DFT results

formula & space group & system & functional & remark & result & experiment \\
\hline
PtZn$_3$ & I4/mmm & - & PET-OMat-S (machine-learned potential) & - & polycrystalline shear modulus in the Voigt-Reuss-Hill approximation 42.27 GPa; isotropic Young's modulus in the Voigt–Reuss–Hill (VRH) scheme 114.1 GPa; C$_{11}$ 155.5 GPa; C$_{12}$ 136.1 GPa; C$_{13}$ 92.59 GPa; C$_{33}$ 188.6 GPa & - \\
SSb$_3$Sc$_5$ & P6$_3$/mcm & - & PET-OMAD-S (machine-learned potential) & - & polycrystalline shear modulus in the Voigt-Reuss-Hill approximation 51.24 GPa; isotropic Young's modulus in the Voigt–Reuss–Hill (VRH) scheme 126.7 GPa; C$_{11}$ 169.2 GPa; C$_{12}$ 52.54 GPa; C$_{13}$ 40.86 GPa; C$_{33}$ 124.8 GPa & - \\
gray Se & - & - & rev-vdW-DF2 & doubtful: it relaxed to a cell whose proportions differ from the given one's by over 8% & polycrystalline shear modulus in the Voigt-Reuss-Hill approximation 17.32 GPa; isotropic Young's modulus in the Voigt–Reuss–Hill (VRH) scheme 42.75 GPa; C$_{11}$ 34.24 GPa; C$_{12}$ 9.81 GPa; C$_{13}$ 26.39 GPa & shear modulus = 6.46 GPa (gray), Young's modulus = 24 GPa, C11 = 18.6 GPa (trigonal, single crystal, 298 K), C12 = 6.6 GPa (single crystal), C13 = 26.2 GPa (hexagonal, single crystal, 300 K) \\
Ge$_2$IrLaMg & F222 & F222 ordered phase & MACE-MPA-0 (machine-learned potential) & - & polycrystalline shear modulus in the Voigt-Reuss-Hill approximation 47.50 GPa; isotropic Young's modulus in the Voigt–Reuss–Hill (VRH) scheme 121.1 GPa; maximum zone-centre vibrational frequency of the computational cell 317.4 1/cm; relative energy vs. I-4m2 ordering -1.207 meV/atom; Poisson's ratio (Hill) 0.275; aggregate compressional wave velocity V$_P$ 4.295 km/s & - \\
BrNTi & R-3m & - & MACE-MPA-0+D3(BJ) (machine-learned potential) & - & polycrystalline shear modulus in the Voigt-Reuss-Hill approximation 15.76 GPa; isotropic Young's modulus in the Voigt–Reuss–Hill (VRH) scheme 42.83 GPa; C$_{11}$ 127.5 GPa; C$_{12}$ 60.86 GPa; C$_{13}$ 17.88 GPa; C$_{33}$ 59.84 GPa & - \\
CuGa$_2$Rh$_4$Zn & P4/mmm & - & PET-MAD-S 1.6 (machine-learned potential) & - & polycrystalline shear modulus in the Voigt-Reuss-Hill approximation 86.61 GPa; isotropic Young's modulus in the Voigt–Reuss–Hill (VRH) scheme 225.3 GPa; C$_{11}$ 312.4 GPa; C$_{12}$ 110.1 GPa; C$_{13}$ 142.7 GPa; C$_{33}$ 279.9 GPa & - \\
GaHgSbSe & R3m & same cell size and shape as HgGaSbTe & r²SCAN & - & polycrystalline shear modulus in the Voigt-Reuss-Hill approximation 21.28 GPa; isotropic Young's modulus in the Voigt–Reuss–Hill (VRH) scheme 51.78 GPa; C$_{11}$ 59.15 GPa; C$_{12}$ 15.31 GPa; C$_{13}$ 11.88 GPa; C$_{33}$ 79.07 GPa & - \\
MoN$_6$TaW$_4$ & P3m1 & - & PET-MAD-S 1.6 (machine-learned potential) & - & polycrystalline shear modulus in the Voigt-Reuss-Hill approximation 79.25 GPa; isotropic Young's modulus in the Voigt–Reuss–Hill (VRH) scheme 217.3 GPa; C$_{11}$ 381.1 GPa; C$_{12}$ 208.2 GPa; C$_{13}$ 186.8 GPa; C$_{33}$ 654.9 GPa & - \\